DFT results

Na2CuPS4 [I-4, no. 82] by PET-OMAD-S (machine-learned potential) -> atomic volume 20.4 A^3/atom
K2Cd2OSe2 [C2/m, no. 12], +3% equibiaxial strain in (010) by DFT (LDA) -> atomic volume 24.7 A^3/atom
Cd6Se5Te [P3m1, no. 156] by PET-MAD-S 1.6 (machine-learned potential) -> atomic volume 29.9 A^3/atom
ordered Ba0.5Sr0.5O [P4/mmm, no. 123] by r2SCAN+D3(BJ) -> atomic volume 19.2 A^3/atom
Mg2ZnCd2S2Te3 [Cm, no. 8] by MACE-MPA-0 (machine-learned potential) -> atomic volume 29.9 A^3/atom
Pd5SnSi [P4/mmm, no. 123] by vdW-DF -> atomic volume 17.0 A^3/atom
luzonite-type In0.25Ga0.75P [P-43m, no. 215] by GFN1-xTB (tight binding) -> atomic volume 23.1 A^3/atom
RbGaBr2Cl [P-1, no. 2] by DFT (r2SCAN) -> atomic volume 35.4 A^3/atom
Zr2AgAl [P4/mmm, no. 123], +1.5% strain applied along the [110] axis by r2SCAN+SOC -> atomic volume 19.5 A^3/atom
SiGe [P63mc], +1% biaxial strain in the (10-10) plane by hybrid DFT (HSE06) -> atomic volume 21.7 A^3/atom
InGaAs2O8 [C2, no. 5] by DFT (r2SCAN) (remark: doubtful: two programs disagree under PBEsol) -> atomic volume 15.3 A^3/atom
In3AlAs3Sb [R3m] by PET-MAD-S 1.6 (machine-learned potential) -> atomic volume 28.5 A^3/atom
α-V2O5, +1% equibiaxial strain in (001) by DFT (r2SCAN) -> atomic volume 12.7 A^3/atom [experiment: unstrained V2O5 (Pmmn): volume = 12.65 Å³/atom (diffraction)]
MoNbAl6 [C2/m, no. 12] by DFT-PBEsol -> atomic volume 15.3 A^3/atom
Mn6GaSn2Si3 [Cmmm, no. 65], at 8 GPa by DFT-PBEsol -> atomic volume 12.1 A^3/atom
Sr2MgO2ClBr [I4mm, no. 107] by DFT (r2SCAN) -> atomic volume 19.1 A^3/atom
HgZn4STe4 [R3m, no. 160], +0.5% strain applied along the [1-100] axis by Stillinger-Weber (force field) -> atomic volume 27.4 A^3/atom
AuI [Cmme, no. 67] by rVV10 -> atomic volume 33.1 A^3/atom [experiment: AuI (P42/ncm): volume = 32.48 Å³/atom (diffraction)]
ScPt7 [Fm-3m, no. 225] by DFT (LDA) -> atomic volume 15.0 A^3/atom
V3Zn4 [P6/mmm, no. 191] by hybrid DFT (HSE06) -> atomic volume 14.4 A^3/atom
Li2H6SO3 [Amm2, no. 38] by rVV10 -> atomic volume 9.2 A^3/atom
BeZnI4 [I222, no. 23] by SevenNet-l3i5+D3(BJ) (machine-learned potential) -> atomic volume 33.9 A^3/atom
ordered Cs0.2Rb0.8I [Immm, no. 71] by PET-OMAD-S (machine-learned potential) -> atomic volume 50.0 A^3/atom
VNbCSn [P-6m2] by DFT-PBEsol -> atomic volume 14.3 A^3/atom
La2PtAl3 [R-3m, no. 166], at 0.5 GPa by HSEsol -> atomic volume 20.6 A^3/atom
BaLaI5 [C2/c, no. 15] by AM05 -> atomic volume 39.7 A^3/atom
RbSnSe2F [P21/m] by DFT-PBEsol -> atomic volume 25.7 A^3/atom
Ta5Co [Cmmm, no. 65] by DFT-PBEsol -> atomic volume 16.4 A^3/atom
HfHgCu4 [F-43m, no. 216] by DFT (r2SCAN) -> atomic volume 14.1 A^3/atom
NaPbIrH6 [F-43m, no. 216] by DFT (r2SCAN) -> atomic volume 11.4 A^3/atom
Ir2CuPtAl4 [C222, no. 21] by DFT-PBEsol -> atomic volume 13.7 A^3/atom
ordered Zn0.75Cd0.25S [Pm-3m, no. 221] by DFT (r2SCAN) -> atomic volume 17.4 A^3/atom